PBEsol predicts that Cu4Cl3Br (P3m1) (+2.4% [1-100] uniaxial strain, lateral dimensions fixed) has a strain energy E_s of 1.598 meV/atom.

rev-vdW-DF2 gives C (R-3m) ((0001) biaxial strain, ε = +1%) (remark: doubtful) a unit cell dimension c of 20.36 Å.

PBEsol gives FeCoB2 (Pmn21) (-0.75% biaxial strain in the (010) plane) a maximum first-shell Co–neighbour separation r_max of 2.110 Å and a (010) out-of-plane strain of 0.938 %.

PBEsol gives Hf3Co4Ni2Si6 (F222) (+1% (001) biaxial strain, out-of-plane dimension fixed) an average nearest-neighbor distance of 2.365 Å, a shortest Si–X distance (X in the first shell) of 2.236 Å and a maximum first-shell Si–neighbour separation r_max of 2.336 Å.

rev-vdW-DF2 gives BAlN2 (R3m) a calculated E_g^dir of 3.987 eV.

WC predicts that Y4Pd4SiBi (P4/m) has a calculated band gap E_g of 0.0 eV.

LDA gives ScCdInO4 (R3m) a volume of 13 Å³ per atom.

PET-OMat-S (machine-learned potential) gives In2S2Te (I4/mmm) (remark: doubtful: it relaxed to a cell whose proportions differ from the given one's by over 8%) a formation enthalpy of 0.0 eV/atom.

r2SCAN gives CaPbTi2O5Te (Amm2) a formation enthalpy of -2.5 eV/atom.

PBEsol predicts that HgZnSSe (R3m) (-2.4% uniaxial deformation along [0001]) has a strain energy E_s of 3.629 meV/atom and a σ_uniaxial (tensile > 0) of -1.935 GPa.

PET-MAD-S 1.6 (machine-learned potential) predicts that GaAl2P3 (I-4m2) has an elastic modulus C44 of 62.45 GPa.

PBEsol predicts that a two-dimensional crystal of As2S3 (uniaxially strained in-plane by +2%, normal to a shortest lattice vector) has an ionization potential of 5.6 eV.

rev-vdW-DF2 gives YGa3Al2N6 (Cm) a volume of 12 Å³ per atom.

SevenNet-l3i5 (machine-learned potential) gives Ba2ScTaO6 (P4/mmm) (+0.5% uniaxial deformation along [100]) a volume of 15 Å³ per atom.

PBE gives RuSi (P213) (on the lattice of FeSi) (remark: doubtful: the gap is so narrow that the bands may be inverted) a CBM effective mass of 0.58 mₑ.

rev-vdW-DF2 predicts that MgCdPb2O4 (P4mm) (under 2 GPa pressure) has a calculated band gap E_g of 1.0 eV.

MACE-MPA-0 (machine-learned potential) gives Na4Tl2CSe (R-3m) a formation enthalpy of 0.2 eV/atom.

r2SCAN gives MnCoSb2As2 (Pm) (under 16 GPa pressure) a net magnetic moment μ of 0.3 Bohr magnetons per atom.

AM05+U gives LiCrO2 (C2/m) a largest local spin magnetic moment μ_spin of 2.842 μB. In the lab, LiCrO2 (R-3m) shows an ordered moment of 2.68 μB (for Cr, give or take 0.13).

PBEsol gives Mn6IrPd (P-6m2) (+0.8% uniaxial deformation along [0001]) a near-Fermi-level density of states (DOS, window half-width ≈ 0.2 eV) of 0.775 states/eV per atom.

mBJ gives WMoO6 (P21) (remark: doubtful) a CBM effective mass of 0.76 mₑ.

PBE gives ZrSi7C8 (R3m) a CBM effective mass of 0.86 mₑ.

PBE predicts that CuPt-ordered GaAlAs2 (remark: without LO-TO splitting) has a highest optical phonon frequency at Γ of 348 cm⁻¹.

WC gives rock-salt MgO (+1% uniaxial deformation along [111]) a CBM effective mass of 0.34 mₑ.

r2SCAN predicts that rutile VO2 (P42/mnm) (remark: doubtful: it includes the strain energy of another functional's geometry) has a formation enthalpy of -2.7 eV/atom. Experiment gives it a formation enthalpy of -713 kJ/mol (tetragonal).

PET-OMAD-S (machine-learned potential) predicts that Mg2Cd2S3Se (Cmmm) ((010) biaxial strain, ε = -2%) has a strain energy E_s of 7.852 meV/atom and an avg. in-plane stress (+ = tension) of -3.420 GPa.

GFN1-xTB (tight binding) predicts that GeSi5N8 (Pm) (-3% biaxial strain in the (001) plane) has a CBM effective mass of 0.78 mₑ.

HSE06 gives MgSnV2O8 (Amm2) a calculated E_g^dir of 2.173 eV.

PET-OMat-S (machine-learned potential) gives W2MnFe (P4/mmm) a formation enthalpy of 0.1 eV/atom.

rev-vdW-DF2 predicts that SbB2N3 (P3m1) has a formation enthalpy of 0.0 eV/atom.

LDA predicts that Co2Pt5NiSi8 (Cm) (remark: doubtful: it includes the strain energy of another functional's geometry) has a formation enthalpy of -0.7 eV/atom.

PBEsol gives Zr4Al3C6 (P63/mmc) (+1.5% uniaxial deformation along [0001]) a volume of 12 Å³ per atom.